Computed values

r2SCAN+rVV10 run on SiTe in R-3m finished: energy of formation = 0.05 eV/atom
HSE06 run on YAG (Al5Y3O12) in Ia-3d finished: energy of formation = -3.42 eV/atom; vs observed: formation enthalpy = -7177 kJ/mol, or -3.719 eV/atom (298 K, calorimetry)
r2SCAN+U run on double perovskite CuSr2TeO6 finished: energy of formation = -2.12 eV/atom
r²SCAN run on Al9Co2Sc3 in Immm finished: energy of formation = -0.43 eV/atom
r²SCAN run on Hf6C5O in C2/m finished: energy of formation = -1.42 eV/atom
r2SCAN+U run on Cu3Co3Te2O12 in R-3 finished: energy of formation = -1.14 eV/atom
r2SCAN+U run on ludwigite-type Cu2FeO5B finished: energy of formation = -1.57 eV/atom
r²SCAN run on CuZrTiS4 in Imma finished: energy of formation = -1.45 eV/atom